Computed values

compound, space group, system, experiment, method, result
GaAlBi2, P3m1, -, -, r2SCAN+D3(BJ), N(E) within ~0.2 eV of E_F 0.016 states/eV per atom
TiWN, Cm, -, -, r2SCAN meta-GGA, N(E) within ~0.2 eV of E_F 0.337 states/eV per atom
MoNbTe₄, P6̄m2, -, -, DFT-LDA, N(E) within ~0.2 eV of E_F 0.580 states/eV per atom
HfTiNbN3, I4mm, -, -, DFT (PBEsol), N(E) within ~0.2 eV of E_F 0.381 states/eV per atom
Pb3Ga5, C222, -, -, DFT-LDA, N(E) within ~0.2 eV of E_F 0.421 states/eV per atom
B2 HfCo, Pm3̄m, on the lattice of HfRu, -, DFT (PBEsol), N(E) within ~0.2 eV of E_F 0.821 states/eV per atom; mean carrier speed at the Fermi energy 3.591 10⁵ m/s; spin polarization ratio near the Fermi energy 3.77 %; maximum site-projected spin moment 0.995 Bohr magnetons; direction-averaged Drude plasma frequency 4.741 eV; orientation-averaged ρλ product 10.66 10⁻¹⁶ Ω m²
Ti₂SiPb, P6̄m2, -, -, DFT (PBEsol), N(E) within ~0.2 eV of E_F 0.602 states/eV per atom; mean carrier speed at the Fermi energy 2.760 10⁵ m/s
α-LiBi, -, -, -, WC, N(E) within ~0.2 eV of E_F 0.320 states/eV per atom; mean carrier speed at the Fermi energy 13.14 10⁵ m/s
TaRuIrCo, Pmmm, +0.8% uniaxial strain along [100], -, DFT-LDA, N(E) within ~0.2 eV of E_F 0.832 states/eV per atom; mean carrier speed at the Fermi energy 4.086 10⁵ m/s; energy relative to the unstrained structure 0.659 meV per atom; uniaxial tensile stress (negative in compression) 2.050 GPa
L10 NiFe, P4/mmm, -, "Fe0.5Ni0.5 (alloy, Fm-3m): ordered moment 2.6 μB (for Fe, neutron diffraction and magnetometry)", DFT (PBE), N(E) within ~0.2 eV of E_F 0.638 states/eV per atom; mean carrier speed at the Fermi energy 4.645 10⁵ m/s; spin polarization ratio near the Fermi energy -49.17 %; maximum site-projected spin moment 2.813 Bohr magnetons
NbSnS₂Se₂, P2/m, -, -, PBE+D3(BJ), N(E) within ~0.2 eV of E_F 0.461 states/eV per atom
Au₄MgGe, P6̄m2, -, -, PW91, N(E) within ~0.2 eV of E_F 0.354 states/eV per atom
CsCl-type SnSb, Pm-3m, -, -, r2SCAN meta-GGA, N(E) within ~0.2 eV of E_F 0.562 states/eV per atom; mean carrier speed at the Fermi energy 13.18 10⁵ m/s
tungsten(IV) oxide (WO₂), Fm3̄m, -, -, rev-vdW-DF2, N(E) within ~0.2 eV of E_F 1.506 states/eV per atom; mean carrier speed at the Fermi energy 2.040 10⁵ m/s; G_VRH 57.71 GPa; Young's modulus (Voigt–Reuss–Hill average) 163.0 GPa; relative total energy (P63/mmc phase taken as zero) 469.6 meV per atom
rocksalt niobium mononitride, -, -, "shear modulus 165 GPa (Voigt average of elastic constants measured by neutron scattering), Young's modulus 360 GPa (cubic, 298 K), C11 608 GPa (295 K, neutron scattering), C12 134 GPa (295 K, neutron scattering), C44 117 GPa (295 K, neutron scattering)", PW91, N(E) within ~0.2 eV of E_F 0.505 states/eV per atom; G_VRH 123.4 GPa; Young's modulus (Voigt–Reuss–Hill average) 326.8 GPa; elastic stiffness constant C11 640.9 GPa; elastic stiffness constant C12 142.9 GPa; elastic stiffness constant C44 73.96 GPa
PtNi₂PdGe₂Si₂, Pm, -, -, rSCAN, N(E) within ~0.2 eV of E_F 0.245 states/eV per atom